Calculated properties

TiMoTe4 (space group No. 187) by rev-vdW-DF2 => DOS near E_F (about ±0.4 eV) 0.429 states/eV per atom
WSSe (space group No. 6) by PBE+D3(BJ) => calculated energy band gap 0.8 eV; vs expt.: WSSe (P3m1): optical gap 1.89 eV (film, 1 layer, 4 K, reflectance contrast and photoluminescence)
Hf3Zr3N8 (space group No. 166) by PET-OMat-S (machine-learned potential) => S-wave velocity of the polycrystalline material 2.984 km/s, Debye temperature (elastic) 419.1 K
CuPt-type InGaAs2(11-20) surface, 10.4 Å thick film by DFT (PBEsol) => E_vac − E_CBM 4.2 eV
Sc2GaAlO6 (space group Cm) by DFT (r2SCAN) => heat of formation -3.2 eV per atom
ZrTiO4 (space group No. 7) by DFT (PBE) => atomic volume 11 Å3/atom
rutile GeO2(100) surface (space group No. 136), 8.9 Å thick film by DFT (r2SCAN) => calculated energy band gap 2.5 eV; vs expt.: bulk GeO2 (rutile, P42/mnm): band gap 4.68 eV (10 K, optical absorption)
Ta2NbN3(10-10) surface (space group No. 189), 9.0 Å thick film by DFT (PBEsol) => DOS near E_F (about ±0.2 eV) 0.506 states/eV per atom
CaCd2C3N6(010) surface (space group No. 12), 16.0 Å thick film by DFT (PBEsol) => E_vac − E_CBM 2.7 eV
NbSiAs(100) surface (space group No. 129), 7.0 Å thick film by PBE+SOC => DOS near E_F (about ±0.2 eV) 0.597 states/eV per atom
Ni4InSb (space group P-6m2), (11-20) surface, 4.3 Å film by DFT-LDA (remark: doubtful: it includes the strain energy of another functional's geometry) => E_surf 1.4 J/m2
CdBeSeTe (space group P3m1), Sb substituting for Te, 1 in 9 by DFT (r2SCAN) (remark: doubtful: it includes the strain energy of another functional's geometry) => substitution energy 1.9 eV
La2Ni4SiGe3 (space group No. 38) by DFT (PBEsol) => heat of formation -0.8 eV per atom
Ta4AsP3 (space group No. 5) by DFT (PBE) => heat of formation -0.8 eV per atom
half-Heusler ScAuSn by DFT (PBE) => calculated ε(lowest unoccupied) − ε(highest occupied) 0.142 eV, calculated largest energy gap near the Fermi level 0.229 eV
LaAg2 (space group No. 227) by DFT (PBEsol) => length of lattice vector a 8.088 Å